DFT results

compound	space group	case	theory	remark	volume [Å³/atom]	observed
Cr₃Si	Fm-3m, No. 225	-	DFT (PBEsol)	-	11.2	Cr3Si (Pm-3n): volume = 11.81 Å³/atom (diffraction)
Hf₄AuHgC₂	P-6m2, No. 187	-	MACE-MPA-0 (machine-learned potential)	-	16.9	-
α-O	C2/m, No. 12	under uniaxial strain of -1% in the [010] direction	HSE06+D3	doubtful: two programs disagree under rVV10	18.8	-
GaB₃P₂Sb₂	Amm2, No. 38	-	r2SCAN+SOC	-	16.8	-
anatase (TiO₂)	-	biaxially strained by +1% in the (001) plane	DFT (PBEsol)	-	11.4	unstrained TiO2 (I41/amd): volume = 11.35 Å³/atom (298 K, diffraction)
Y₂ScGaN₄	Pmm2, No. 25	-	DFT (r2SCAN)	-	12.7	-
Hf4ZrVN4	Cm	-	DFT (r2SCAN)	-	13.4	-
Ca₃SnSe₄	P4/mmm, No. 123	-	vdW-DF-cx	-	26.3	-